DFT results

vdW-DF3-opt2 run on CdGaAlSe3Te (P1) finished: atomic volume = 27.4 Å^3/atom
LDA run on 3R-WS2 finished: atomic volume = 16.8 Å^3/atom; vs lab value: volume 17.74 Å³/atom (diffraction)
optB88-vdW run on Sc2PbSnO6 (R3), +3% biaxial strain in the (0001) plane finished: atomic volume = 13.7 Å^3/atom
PBEsol run on TaRu5Si4 (P4/mmm) finished: atomic volume = 12.9 Å^3/atom
GFN1-xTB (tight binding) run on In2AlBP4 (Amm2) finished: atomic volume = 21.4 Å^3/atom
r2SCAN run on LaYW2N6 (Amm2) finished: atomic volume = 14.5 Å^3/atom
SevenNet-0 (machine-learned potential) run on CaPbSeO6 (P312) finished: atomic volume = 13.8 Å^3/atom
vdW-DF2 run on SrYAlGa3 (R3m) finished: atomic volume = 23.2 Å^3/atom
HSEsol run on BaAl2H2 (P-3m1) finished: atomic volume = 17.8 Å^3/atom
PBEsol run on alpha-RuP4 (P21/c) finished: atomic volume = 15.2 Å^3/atom; vs lab value: RuP4 (P-1): volume 15.44 Å³/atom (diffraction)
r2SCAN run on ZnIr2Ga (Fm-3m) finished: atomic volume = 13.6 Å^3/atom
PET-MAD-S 1.6 (machine-learned potential) run on SrP (P-6m2) finished: atomic volume = 28.5 Å^3/atom; vs lab value: SrP (P-62m): volume 28.14 Å³/atom (diffraction)
SCAN+rVV10 run on Zr6AgIn (Pm-3) finished: atomic volume = 21.5 Å^3/atom
PET-OMat-S (machine-learned potential) run on NiAgIn2 (P-3m1) finished: atomic volume = 20.8 Å^3/atom
r2SCAN run on Ca2Mg2SnGe (Imma) finished: atomic volume = 25.6 Å^3/atom
HSE12s+SOC run on WO3 (Pnma) (remark: doubtful) finished: atomic volume = 13.3 Å^3/atom; vs lab value: WO3 (P21/c): volume 13.22 Å³/atom (diffraction)
LDA run on LiTiTe2 (P-3m1) finished: atomic volume = 21.6 Å^3/atom
MS-PBEl run on In2STe2 (I41md) finished: atomic volume = 42.2 Å^3/atom
rigid-ion Morse (force field) run on Ca2MnO3 (P-3m1) finished: atomic volume = 12.7 Å^3/atom
PET-OMat-S (machine-learned potential) run on Sr2MgBi2 (Cmc21) finished: atomic volume = 36.6 Å^3/atom
MACE-MPA-0 (machine-learned potential) run on Zn9Li (P4/mmm) finished: atomic volume = 15.0 Å^3/atom
LDA run on Cu2Sc2STe3 (C2) finished: atomic volume = 21.6 Å^3/atom
AM05 run on Ta2VMo (Fm-3m) finished: atomic volume = 15.8 Å^3/atom
AM05 run on Ga2Al2BN5 (Imm2) finished: atomic volume = 9.8 Å^3/atom
MACE-MPA-0 (machine-learned potential) run on TiNbMoSi6 (P2) finished: atomic volume = 14.1 Å^3/atom
r²SCAN+rVV10 run on HfIr2B2 (I4/mmm) finished: atomic volume = 12.2 Å^3/atom
BEEF-vdW run on Cd6S3Se2Te (P-4m2) finished: atomic volume = 29.5 Å^3/atom
r²SCAN+SOC run on ScRuGa (Cmcm) finished: atomic volume = 16.7 Å^3/atom
vdW-DF2 run on ordered Sn0.75Si0.25O2 (C2) finished: atomic volume = 22.2 Å^3/atom
PBEsol run on LaSc2In2Ga (I4/mmm) finished: atomic volume = 22.9 Å^3/atom
MACE-MPA-0 (machine-learned potential) run on La2AuZnAg2 (Cm) finished: atomic volume = 24.5 Å^3/atom
HSE06 run on Mg2ZnSSeTe (C2) finished: atomic volume = 26.1 Å^3/atom